Computed values

Co7Cu2Ru3 (P3m1, trigonal), keeping the Ru3Al2Co7 lattice / DFT-PBEsol / magnetic moment 0.85 μB/atom
Fe6Sc2N (P4/mmm), on the lattice of Fe6Ga2N / DFT (LDA) / density of states within about 0.2 eV of the Fermi energy 1.044 states/eV per atom / spin polarisation near the Fermi level -28.61 % / largest local magnetic moment (spin contribution) 1.787 Bohr magnetons
Sr4SSe3 (P4/mmm, tetragonal) / SevenNet-0 (machine-learned potential) / GH 22.97 GPa / polycrystalline Young's modulus (Hill) 58.48 GPa / single-crystal elastic constant C11 71.78 GPa / single-crystal elastic constant C12 35.55 GPa / single-crystal elastic constant C13 21.06 GPa / single-crystal elastic constant C33 87.16 GPa
UAgSn (P63/mmc) / SevenNet-l3i5 (machine-learned potential) / bulk elastic modulus 70 GPa
CoMn (Pnma, orthorhombic) / HISS / theoretical electronic band gap 0.00 eV
Mg2Cd3S3Te2 (I-4m2, tetragonal) / DFT-HSE06 / theoretical minimum direct energy gap 1.913 eV
MnAcTeO6 (P312, trigonal) / DFT-HSE06 (remark: doubtful: the run may have ended in a false, metastable or unconverged electronic or spin state) / largest local magnetic moment (spin contribution) 3.898 Bohr magnetons
Cd3GeS3Te (Amm2, orthorhombic) / WC / theoretical electronic band gap 0.73 eV
Ga2Pd5Sr (Immm, orthorhombic), (100)-plane biaxial strain: -1.2% / DFT-HSE06 / average volume per atom 17.9 Å³/atom
InGeP (R3m, rhombohedral) / MS1 / density of states within about 0.2 eV of the Fermi energy 0.288 states/eV per atom / average Fermi velocity 8.485 10⁵ m/s
MgO (magnesium oxide) (R3m, rhombohedral) / rigid-ion Morse (force field) / average volume per atom 12.1 Å³/atom [experimental value: MgO (Fm-3m): volume = 9.35 Å³/atom (300 K, diffraction)]
MoGd2O2 (I4/mmm, tetragonal) / r2SCAN-L / density of states within about 0.2 eV of the Fermi energy 0.394 states/eV per atom / spin polarisation near the Fermi level -62.17 % / largest local magnetic moment (spin contribution) 6.757 Bohr magnetons
PdCuBa4Si6 (Fmm2, orthorhombic) / DFT-PBEsol / formation energy from the elements -0.55 eV per atom
NaAs3O4I2 (Amm2, orthorhombic), at 8 GPa / DFT-HSE06 / a-axis length 5.070 Å / lattice parameter b 5.093 Å / c lattice constant 11.94 Å / volumetric mass density 6.090 g/cm^3 / mean distance to the closest neighbouring atom 2.217 Å / shortest O nearest-neighbour distance 1.930 Å
Co6BPb2 (P-62m, hexagonal) / PET-OMat-S (machine-learned potential) / formation energy from the elements 0.31 eV per atom
LaCoZn6 (P4/mmm) / DFT-r2SCAN (remark: not the ground state) / density of states within about 0.2 eV of the Fermi energy 0.533 states/eV per atom / spin polarisation near the Fermi level -9.04 % / largest local magnetic moment (spin contribution) 1.758 Bohr magnetons
lanthanum zirconate pyrochlore / DFT-r2SCAN / formation energy from the elements -3.87 eV per atom [experimental value: formation enthalpy = -4102 kJ/mol (powder, 298 K, high-temperature oxide melt drop solution calorimetry)]
Cu3BeO4 (P-43m, cubic) / DFT-r2SCAN / density of states within about 0.2 eV of the Fermi energy 0.654 states/eV per atom
PbAlAg2La (I41/amd, tetragonal) / PET-MAD-S 1.6 (machine-learned potential) / formation energy from the elements -0.37 eV per atom
Ge5Si4C (Imm2, orthorhombic), (001)-plane biaxial strain: +1% / SevenNet-l3i5 (machine-learned potential) / average volume per atom 19.8 Å³/atom
luzonite (Cu3AsS4), at 3 GPa / DFT-HSE06 / theoretical electronic band gap 0.86 eV [experimental value: Cu3AsS4 (I-42m) at ambient pressure: band gap = 1.2 eV]
Sr2HfTiO6 (Fm-3m), at 10 GPa / DFT-r2SCAN / me* 0.62 m_0
Zr5Te4 (I4/m, tetragonal), (001)-plane biaxial strain: -0.8% / SevenNet-0 (machine-learned potential) / average volume per atom 25.4 Å³/atom [experimental value: unstrained Zr5Te4 (I4/m): volume = 24.74 Å³/atom (293 K, diffraction)]
ULi3O4 (Pmmm, orthorhombic) / PBEsol+U / largest local magnetic moment (spin contribution) 0.834 Bohr magnetons
Sc2RuAu (Fm-3m), on the lattice of Sc2RuPd / DFT-PBEsol / density of states within about 0.2 eV of the Fermi energy 0.551 states/eV per atom / average Fermi velocity 5.858 10⁵ m/s / GH 35.19 GPa / polycrystalline Young's modulus (Hill) 98.84 GPa / single-crystal elastic constant C11 189.3 GPa / single-crystal elastic constant C12 163.6 GPa
Pb2HgMgP4 (I-4, tetragonal) / MS-PBEl / average volume per atom 27.1 Å³/atom
GaAu4Ca2Ge3 (P-4m2, tetragonal), at 4 GPa / mBEEF / average volume per atom 19.2 Å³/atom
AuCl3 (P21/c), +2.25% biaxial strain in the (001) plane, other dimensions held / evGW0@r2SCAN / theoretical electronic band gap 3.71 eV
Ga3Ti (Pm-3m, cubic), keeping the TiAl3 lattice / DFT-PBEsol / bulk elastic modulus 100 GPa
InAuSe2 (R-3m, rhombohedral) / DFT (LDA) / formation energy from the elements -0.21 eV per atom
CdHg3S4 (P-43m), -3% biaxial strain in the (110) plane / TM / strain energy per atom 6.619 meV/atom / average in-plane stress (tensile positive) -1.371 GPa
Al3Ga2NP4 (R3m, rhombohedral) / DFT-HSE06 (remark: doubtful: it includes the strain energy of another functional's geometry) / formation energy from the elements -0.58 eV per atom